Simulation summary

InVO4 (Cmcm) by r²SCAN+U => E_form -2.2 eV atom⁻¹
hexagonal OTi3 (P6222), (21-30) slab by r2SCAN => surface energy σ 2.2 J m⁻²
hexagonal Ca2Si (dicalcium silicide) (P63/mmc) by HSE06+D3 => total magnetic moment per atom 0.0 μB per atom
tetragonal As5Mg2Sn2Tl (P-4), (201) slab by r²SCAN+rVV10 (remark: may be polar) => surface energy σ 0.8 J m⁻²
tetragonal GaO6SbSn (P42nm) by HSE06 => mean atomic volume 11 Å³/atom
CaY2Th4Se12 (P-31m) by r²SCAN+rVV10 => bulk modulus K 31 GPa
Na2SiTeSe2 (Cmc21) by r²SCAN+rVV10 => total magnetic moment per atom 0.0 μB per atom
MnAlSi62 (R3m) by r²SCANh => mean atomic volume 20 Å³/atom
Nd10SiO4(AsO4)9 (I-4) by r2SCAN => mean atomic volume 14 Å³/atom
trigonal Be2MgO8P2 (P-3c1) by r2SCAN => mass per unit volume 2.93 g/cm^3, energy relative to competing phases 36 meV atom⁻¹, atomisation energy per atom 5.73 eV atom⁻¹
trigonal Ga2O3 (gallium oxide) (P-3m1) by DD-r²SCANH with spin-orbit coupling => DD-r²SCANH E_g(min. direct) − E_g(fundamental) 0.31 eV
monoclinic BeN4O4W (Cm) by r²SCAN+rVV10 => total magnetic moment per atom 0.0 μB per atom
FeSi2 (Cmce) by r2SCAN => mean atomic volume 12 Å³/atom; vs observed: volume = 12.54 Å³/atom (diffraction)
orthorhombic Al2CuN4P (Pnma), (001) slab by r2SCAN => surface energy σ 2.0 J m⁻²
orthorhombic In5IrPd4 (Cmmm) by r2SCAN (remark: with spin-orbit coupling) => energy relative to competing phases 37 meV atom⁻¹
cubic Pd4TiZn3 (Im-3m) by r2SCAN => mass per unit volume 9.66 g/cm^3, energy relative to competing phases 89 meV atom⁻¹, atomisation energy per atom 3.71 eV atom⁻¹, N(E_F) 0.69 per eV per atom